SnZrS2Se2 (Pm, monoclinic), two-dimensional crystal, 1L by DFT (LDA) (remark: doubtful: it includes the strain energy of another functional's geometry) → formation energy -0.9 eV per atom
zinc-blende CdS (F-43m) by DFT-PBEsol → formation energy -0.6 eV per atom; vs experiment: formation enthalpy -148 kJ/mol (give or take 0.022, at 298 K, by oxide melt solution calorimetry)
AgBa2Sb (Fm-3m, cubic) by PET-OMAD-S (machine-learned potential) → formation energy -0.7 eV per atom
alpha-SnSe (Pnma) by PET-OMAD-S (machine-learned potential) (remark: doubtful: it includes the strain energy of another functional's geometry) → formation energy -0.4 eV per atom; vs experiment: formation enthalpy -0.466 eV/atom (298 K)
SnZnAsP (Cc, monoclinic) by DFT-PBEsol → formation energy -0.2 eV per atom
Al3YP2N2 (Cm, monoclinic) by vdW-DF-C09 → formation energy -1.1 eV per atom
4H-stannic sulfide, two-dimensional crystal, 1L by MACE-MPA-0+D3(BJ) (machine-learned potential) → formation energy -0.5 eV per atom
Sb4S3Te2Se (Pm, monoclinic) by r2SCAN+D3(BJ) → formation energy -0.2 eV per atom
Al4ZnMgO8 (F-43m, cubic) by DFT-PBE (remark: doubtful: it includes the strain energy of another functional's geometry) → formation energy -2.8 eV per atom
SnHf2O6 (C222) by DFT-PBE (remark: doubtful: it includes the strain energy of another functional's geometry) → formation energy -2.6 eV per atom
Tl2Ni2Fe2TeS3 (C2, monoclinic) by DFT (LDA) (remark: not the ground state; doubtful: it includes the strain energy of another functional's geometry) → formation energy -0.4 eV per atom
RuMnP2 (Pmc21, orthorhombic) by MACE-MPA-0 (machine-learned potential) → formation energy -0.6 eV per atom